Computed values

formula & symmetry & theory & cell volume per atom [Å³/atom] & lab value \\
\hline
Ge$_2$As$_2$Te$_5$ & P$\bar{3}$m1 & r²SCAN+D4 & 27.4 & - \\
ilmenite-type ZnTiO$_3$ & - & r²SCAN+U & 10.3 & - \\
ScPd$_4$Al$_3$ & R$\bar{3}$m & DFT (r2SCAN) & 15.1 & - \\
Bi$_3$Se$_2$S$_2$ & C2/m & DFT (r2SCAN) & 30.1 & - \\
GeAs$_4$O$_{12}$ & Pbcn & HSEsol & 15.7 & - \\
NiCu$_3$ & Pm$\bar{3}$m & DFT (r2SCAN) & 11.1 & - \\
MgZn$_2$Te$_3$ & Imm2 & DFT (r2SCAN) & 30.3 & - \\
Sc$_4$Se$_3$S & R$\bar{3}$m & DFT (r2SCAN) & 19.7 & - \\
NaLa$_2$IrO$_6$ & P2$_1$/c & DFT (r2SCAN) & 13.4 & volume = 13.35 Å³/atom (diffraction) \\
SrNi$_2$Si & P6$_3$/mmc & r²SCAN+rVV10 & 18.1 & - \\
double perovskite Sr$_2$ScSbO$_6$ & P2$_1$/c & hybrid DFT (HSE06) & 13.0 & - \\
Cu$_2$InAlS$_4$ & I$\bar{4}$2m & DFT (r2SCAN) & 19.7 & - \\
PrCuIn & P-62m & r²SCAN+rVV10 & 22.5 & - \\
Sn$_2$OF$_5$ & C2/m & r²SCAN+rVV10 & 14.0 & volume = 14.19 Å³/atom (293 K, diffraction) \\
Cs$_6$VF$_{12}$ & R$\bar{3}$ & DFT (r2SCAN) & 28.3 & - \\
NiFeS$_4$ & P2$_1$/c & DFT (r2SCAN) & 14.2 & - \\
Nd3Co2B2N3 & I4/mmm & DFT (r2SCAN) & 13.2 & - \\
SnTe2 & P-3m1 & HSE06+D3 & 28.9 & - \\
MgHg$_4$S$_5$ & I$\bar{4}$ & r²SCAN+rVV10 & 24.9 & - \\
tetragonal MgCu2SiTe4 & I-42m & r²SCAN+rVV10 & 27.4 & - \\
Ta$_3$O$_2$ & Aem2 & hybrid DFT (HSE06) & 14.2 & - \\
InSb$_3$S$_6$ & Cmc2$_1$ & r²SCAN+rVV10 & 26.1 & - \\
A-site-ordered perovskite SrCu$_3$Sn$_4$O$_{12}$ & - & r²SCAN+U+rVV10 & 11.3 & - \\
ZnIn$_2$SnO$_6$ & R3 & r²SCAN+rVV10 & 12.0 & - \\